crystal, space group, system, theory, remark, result, measured
monoclinic CsCu4RbS8V2, Pm, -, PBEsol, -, volume 22.6 Å³ per atom, -
YPbO2Cl, I4mm, -, HSE06, -, calculated smallest direct gap 4.415 eV, -
BaZnPH, P3m1, -, DSH, -, calculated band gap 2.25 eV, -
cubic IrMn2Sn, F-43m, -, HSE06, not the ground state, density of states within about 0.2 eV of the Fermi level 0.151 states/eV per atom; spin polarisation near the Fermi level 90.55 %; shear modulus (Hill average) 41.26 GPa; Young's modulus (Hill average) 113.2 GPa; elastic constant C11 158.2 GPa; elastic constant C12 140.7 GPa, -
theta-Al2Cu, -, -, LDA, -, volume 14.1 Å³ per atom, volume 14.96 Å³/atom (diffraction)
rhombohedral As2BeCs4, R-3m, -, v2-sregTM, -, mean electron mass 0.34 electron masses, -
orthorhombic GeSnV2Zr2, Imma, -, PET-MAD-S 1.6 (machine-learned potential), -, shear modulus (Hill average) 45.30 GPa; Young's modulus (Hill average) 121.3 GPa; highest zone-centre vibration of the computed cell 278.9 cm⁻¹; energy of mixing from ZrVSn and ZrVGe in the P4/nmm structure 31.71 meV/atom; Poisson's ratio (Hill average) 0.339; longitudinal speed of sound in a polycrystal 5.105 km/s, -
triclinic AlBr2Cl, P1, -, rVV10, doubtful: it relaxed to a cell whose proportions differ from the given one's by over 8%, lowest optical phonon at the zone centre (negative if imaginary) 71.23 cm⁻¹, -
tetragonal CuPdTi, I4mm, -, WC, -, density of states within about 0.2 eV of the Fermi level 0.627 states/eV per atom; mean Fermi velocity 2.824 10⁵ m/s, -
Fe2P-type GePt2, P-62m, -, r²SCAN-L, -, density of states within about 0.2 eV of the Fermi level 0.216 states/eV per atom, -
trigonal AlGaSSe, P3m1, -, PET-OMAD-S+D3(BJ) (machine-learned potential), -, energy of formation -0.71 eV per atom, -
Nb3C2, P4/mbm, on the lattice of Nb3B2, MACE-MPA-0 (machine-learned potential), -, lowest optical phonon at the zone centre (negative if imaginary) 100.8 cm⁻¹, -
palladinite (OPd), -, -, r2SCAN, -, lattice constant a 3.056 Å; lattice constant c 5.371 Å; density 8.105 g/cm³; mean distance to the nearest neighbour 2.034 Å; mean distance from O to its 4 nearest neighbours 2.034 Å, "a = 3.035, c = 5.325 Å (tetragonal), density 8.3 g/cm³"
tetragonal AcBrS, P4/nmm, uniaxial strain ∥ [001]: +1.2%, r2SCAN, -, mean transverse strain -0.243 %, -
Sr2ZrTiO6, C2/m, -0.8% biaxial strain in the (001) plane, rigid-ion Morse (force field), -, "energy relative to the unstrained cell 1.686 meV/atom; mean in-plane stress, positive in tension -2.550 GPa", -
Ag3NO3Se, R3c, -, r²SCAN+rVV10, -, energy of formation -0.12 eV per atom, -